Computed values

* NbNO in C2/m: GGA-PBEsol volume 13 Å³/atom; vs expt.: NbNO (P21/c): volume = 10.65 Å³/atom (diffraction)
* InGaS$_{3}$ in R32: GGA-PBE formation energy -0.5 eV/atom
* ordered BaCuP$_{0.5}$Sb$_{0.5}$ in P$\bar{6}$m2: GGA-PBE density of states within about 0.4 eV of the Fermi level 0.237 states/eV per atom
* Rb2SnF6 in P-3, neutral F vacancy, 27-atom cell: GGA-PBE calculated widest gap near the Fermi level 3.048 eV, calculated gap between filled and empty levels 0.641 eV